| formula | symmetry | case | lab value | theory | remark | result |
|---|---|---|---|---|---|---|
| Pb-Ga compound Pb2Ga | No. 139 | - | - | MACE-MPA-0 (machine-learned potential) | - | E_form 0.05 eV/atom |
| rutile SnO2 | P42/mnm | +0.8% uniaxial strain along [001] | SnO2 (P42/mnm): band gap = 3.5 eV (n-type electrode) | HSE06 | - | theoretical E_gap 2.78 eV |
| rocksalt AlN | - | -3% (001) biaxial strain, out-of-plane dimension fixed | AlN (F-43m): smallest direct gap = 5.93 eV (film, spectroscopic ellipsometry) | PBEsol+D3(BJ) | - | theoretical minimum direct energy gap 6.590 eV |
| vanadium bismuth oxide (V5Bi3O14) | No. 8 | - | - | PBE+U | - | E_form -2.10 eV/atom |
| MgCNi3 | Pm-3m | at 6 GPa | - | r2SCAN | - | DOS within ~0.2 eV of EF 0.828 states/eV per atom |
| KNaH2Se2 | Pm | - | - | PBEsol | doubtful: it includes the strain energy of another functional's geometry | E_form -0.61 eV/atom |
| Ta-Os-Fe-Ir compound Ta4OsFe2Ir | No. 166 | - | - | r2SCAN | - | E_form -0.27 eV/atom |
| ordered Sn0.5Ge0.5 | No. 156 | - | - | WC | - | volume 29.3 Å³/atom |
| copper indium aluminum oxide (Cu3In2AlO6) | No. 164 | (10-10) biaxial strain, ε = -1% | - | PBEsol | doubtful | harmonic mean of the directional hole effective masses 2.314 m_e |
| Sc-Y compound ScY | No. 166 | - | - | PBE | - | E_form 0.07 eV/atom |
| antiperovskite Ca3PbO | No. 221 | - | volume = 22.77 Å³/atom (diffraction) | LDA | - | volume 21.4 Å³/atom |
| cubic MoC | No. 225 | - | - | MACE-MPA-0 (machine-learned potential) | - | volume 10.3 Å³/atom |
| calcium beryllium arsenide (CaBe2As2) | No. 164 | uniaxial strain ∥ [0001]: +2%, transverse dimensions constant | - | r2SCAN | without LO-TO splitting | maximum zone-center phonon frequency (no LO-TO splitting) 461 cm⁻¹ |
| orthorhombic CsPbBr3 | Pnma | - | a = 5.874 Å (perovskite, on the paper's own axes), density = 4.86 g/cm³ (orthorhombic) | r2SCAN | - | unit-cell parameter a 9.849 angstrom; lattice constant b 4.610 angstrom; length of lattice vector c 16.95 angstrom; volumetric mass density 5.004 g/cm³; average nearest-neighbor distance 3.117 angstrom |
| lead tin selenide (Pb5SnSe6) | No. 10 | (010) biaxial strain, ε = +1.6% | - | PBE | - | E(ε) − E(0) 4.174 meV/atom; mean in-plane stress σ∥ (positive = tensile) 1.367 GPa |
| lead zirconium tantalum oxide (Pb2ZrTaO6) | No. 123 | P = 4 GPa | - | PBEsol | - | volume 13.5 Å³/atom |
| sodium nitride (Na3N) | No. 191 | strained +2.25% in shear between [0001] and [1-100] | - | PBE+D3(BJ) | doubtful: the cell isn't fully relaxed | DOS within ~0.2 eV of EF 0.089 states/eV per atom; E(ε) − E(0) 0.321 meV/atom; shear stress 0.208 GPa |
| tungsten selenide (WSe3) | No. 130 | - | - | revTPSS | doubtful: it includes the strain energy of another functional's geometry | E_form -0.03 eV/atom |
| Co-In-Tl compound Co4InTl | No. 187 | P = 4 GPa | - | AM05 | - | DOS within ~0.2 eV of EF 1.774 states/eV per atom; electron spin polarization in an energy window around EF -67.30 %; largest local magnetic moment (spin contribution) 1.322 μB |
| Ba2ScSbS6 | No. 225 | - | - | PW91 | - | DOS within ~0.2 eV of EF 0.236 states/eV per atom |
| ordered Mg0.75Cd0.25 | No. 221 | +0.8% axial strain in the [001] direction | - | PBEsol+SOC | - | DOS within ~0.2 eV of EF 0.414 states/eV per atom; Fermi velocity averaged over the Fermi surface 10.28 10⁵ m/s |
| Zn2SnGeO6 | No. 146 | (0001) biaxial strain, ε = +2.4% | - | LDA | - | unit-cell parameter a 5.224 angstrom; length of lattice vector c 13.36 angstrom; volumetric mass density 6.598 g/cm³; average nearest-neighbor distance 1.951 angstrom; minimum distance from Ge to its nearest neighbors 1.895 angstrom; longest Ge bond length in the first coordination shell 1.966 angstrom |
| Ge7S3Se4 | No. 160 | R3m configuration, 29% heteroatomic pairs | - | r2SCAN | - | theoretical minimum direct energy gap 0.368 eV |
| aluminum gallium nitride (AlGa2N3) | No. 164 | - | - | PBE | - | volume 9.3 Å³/atom |